RbSb₂Se₄ (P1̄) by r2SCAN+rVV10 => atomic volume 29.9 Å^3/atom
Fe₅B₂P (I4/mcm) by r2SCAN meta-GGA => atomic volume 9.7 Å^3/atom; vs observed: volume = 9.70 Å³/atom (diffraction)
Rb₂TlInH₄ (Pmmn) by HSE06 hybrid DFT => atomic volume 24.4 Å^3/atom
Sc₄Be₃Ge₄ (R3m) by r2SCAN meta-GGA => atomic volume 16.5 Å^3/atom
Mn₂Ga₅ (P4/mbm) by r2SCAN meta-GGA => atomic volume 14.8 Å^3/atom; vs observed: volume = 15.19 Å³/atom (293 K, diffraction)
CoB (Pnma) by GGA-PBE => atomic volume 7.7 Å^3/atom; vs observed: volume = 7.86 Å³/atom (diffraction)
ordered YGa₀.₅Al₂.₅ (Amm2) by r2SCAN meta-GGA => atomic volume 19.5 Å^3/atom
Mg₂VF₆ (P4₂/mnm) by r2SCAN meta-GGA => atomic volume 11.4 Å^3/atom
Mn₂NiZnSb (P6̄m2) by r2SCAN meta-GGA => atomic volume 16.2 Å^3/atom
Mg₂CdWN₄ (Pc) by r2SCAN meta-GGA => atomic volume 13.6 Å^3/atom
BiAuSe₂ (C2/m), spin polarisation off by r2SCAN+rVV10 => atomic volume 24.0 Å^3/atom
Rb₅AuP₂ (R3̄m) by r2SCAN+rVV10 => atomic volume 32.8 Å^3/atom
Na4Ca3Pb2O9 (C2/m) by r2SCAN meta-GGA => atomic volume 13.1 Å^3/atom
KLuF₄ (I4₁/a) by GGA-PBE => atomic volume 15.8 Å^3/atom
Cd4MnS5 (R3m) by r2SCAN meta-GGA => atomic volume 24.6 Å^3/atom
LaIr3 (R-3m), no spin by GGA-PBE => atomic volume 18.8 Å^3/atom